| crystal | symmetry | system | method | remark | result | experiment |
|---|---|---|---|---|---|---|
| tetragonal Rb2MgCl4 | I4/mmm | - | r2SCAN | without LO-TO splitting | highest zone-center phonon frequency 277 cm⁻¹ | - |
| Ag2HgSnS3Se | Cm | -2% uniaxial strain along [010] | r²SCAN+SOC | - | energy relative to the unstrained cell 1.372 meV/atom; uniaxial stress, positive in tension -0.866 GPa | - |
| RbScO2 | I-42d | - | MACE-MPA-0 (machine-learned potential) | - | volume 19.7 Å³ per atom | RbScO2 (P63/mmc): volume = 14.63 Å³/atom (diffraction) |
| trigonal Mo3S5Te | P3m1 | - | HSE06 | - | calculated band gap 0.00 eV | - |
| rhombohedral Ga8PAs5Sb2 | R3m | - | PBEsol | - | lowest optical phonon at the zone centre (negative if imaginary) 28.33 cm⁻¹; mean lattice thermal conductivity at 300 K 15.91 W/(m K); lattice thermal conductivity across the c axis at 300 K 18.39 W/(m K); lattice thermal conductivity along the c axis at 300 K 10.95 W/(m K); mean lattice thermal conductivity at 300 K with a single isotope of each element 16.18 W/(m K) | - |
| tetragonal HfGeO4 | I-4m2 | - | mBEEF | - | formation energy -2.76 eV per atom | - |
| MgHgSe2 | P3m1 | on the lattice of MgHgS2 | HSE06 | without LO-TO splitting | highest zone-center phonon frequency 347 cm⁻¹ | - |
| monoclinic IrAg2Co3 | P2/m | - | r2SCAN | - | mean distance from the Co site to its first shell of neighbours 2.647 Å | - |
| orthorhombic InGa3NP2As | Pmm2 | (001) in-plane biaxial strain of -1.5% | r2SCAN | - | energy relative to the unstrained cell 3.971 meV/atom; mean in-plane stress, positive in tension -2.217 GPa | - |
| tetragonal MgCu2SiTe4 | I-42m | - | PBEsol | doubtful | mean electron effective mass 0.10 electron masses | - |
| trigonal Sn3SSe5 | P3m1 | - | rev-vdW-DF2 | - | hole mass (harmonic mean over directions) 0.541 m_e; shear modulus (Hill average) 18.08 GPa; Young's modulus (Hill average) 45.85 GPa; elastic constant C11 97.92 GPa; elastic constant C12 27.48 GPa | - |
| Pd2RhAl | P4/mmm | - | PET-OMat-S (machine-learned potential) | without LO-TO splitting | highest zone-center phonon frequency 244 cm⁻¹ | - |
| tetragonal TiRuAl2 | P4/mmm | - | r2SCAN | - | bulk modulus 152 GPa | - |
| tetragonal NbAuIn2 | P4/mmm | - | PBEsol | - | density of states within about 0.2 eV of the Fermi level 0.414 states/eV per atom; mean Fermi velocity 4.283 10⁵ m/s; shear modulus (Hill average) 52.91 GPa; Young's modulus (Hill average) 140.1 GPa; elastic constant C11 184.2 GPa; elastic constant C12 108.9 GPa | - |
| Na2TlBiI4Br2 | P1 | - | r²SCAN+D4 | - | hole mass (harmonic mean over directions) 0.875 m_e | - |
| orthorhombic Ti2NbNi | Cmmm | - | r²SCAN+rVV10 | - | volume 15.2 Å³ per atom | - |